GGA-PBEsol gives Mg2Zn3O5 (space group I-4m2) (-3% biaxial strain in the (001) plane) a wavenumber of the lowest-lying optical phonon at the Brillouin zone centre (negative if imaginary) of 81.46 cm⁻¹, an orientation-averaged phonon thermal conductivity at 300 K of 27.41 W m⁻¹ K⁻¹, a κL (⊥ c, 300 K) of 32.55 W m⁻¹ K⁻¹ and an average lattice thermal conductivity of the isotopically pure crystal at 300 K of 29.42 W m⁻¹ K⁻¹.

DD-RSH-CAM predicts that AgKF6 (space group R-3m, no. 166) (at 3 GPa) has a calculated bandgap energy of 5.94 eV.

GGA-PBEsol gives RuNaF6 (space group P312, no. 149) (remark: doubtful) an orientationally averaged effective hole mass (harmonic average) of 6.022 m_e.

LAK predicts that Bi2O2S (space group P-3m1) has a V/N of 19.2 Å³/atom.

r2SCAN+D4 gives aluminum orthoarsenate (space group Cmcm, no. 63) a calculated bandgap energy of 3.73 eV.

PET-MAD-S 1.6 (machine-learned potential) predicts that Cd6Se5Te (space group P3m1) has a V/N of 29.9 Å³/atom.

GGA-PBEsol predicts that orthorhombic tridymite (silicon(IV) oxide) (space group C2221, no. 20) (uniaxial strain ε = -1% along [001]) (remark: without LO-TO splitting) has an ω_max(Γ) of 1236 cm⁻¹. In experiments on unstrained SiO2 (P42/mnm), the highest zone-centre phonon is 966.2 cm⁻¹ (Raman).

r2SCAN meta-GGA predicts that AlAu6Ta (space group P4/mmm, no. 123) has a mass density of 16.59 g/cm³, an average nearest-neighbour interatomic distance of 2.839 Å, an a-axis length of 4.869 Å, a lattice constant c of 5.866 Å and a mean Au-site bond distance (CN = 12) of 2.958 Å.

PET-OMAD-S (machine-learned potential) gives Au5AgPt2 (space group I4/mmm, no. 139) (uniaxial strain ε = -3% along [110]) an energy difference ΔE with respect to the unstrained lattice of 2.399 meV per atom and a uniaxial stress σ (positive in tension) of -1.569 GPa.

GGA-PBEsol gives dimagnesium silicate (space group Cmc21, no. 36) (biaxial ε∥ = +1.2%, (001) plane) an energy difference ΔE with respect to the unstrained lattice of 2.780 meV per atom and a mean in-plane stress σ∥ (positive = tensile) of 4.129 GPa.

GGA-PBEsol gives Zr4N3 (space group I4/mmm, no. 139) a calculated bandgap energy of 0.00 eV.

MEAM (force field) predicts that B19 PtTi (under +3.38% shear between [100] and [010]) has an energy difference ΔE with respect to the unstrained lattice of 4.700 meV per atom and a shear component of the stress tensor of 2.810 GPa.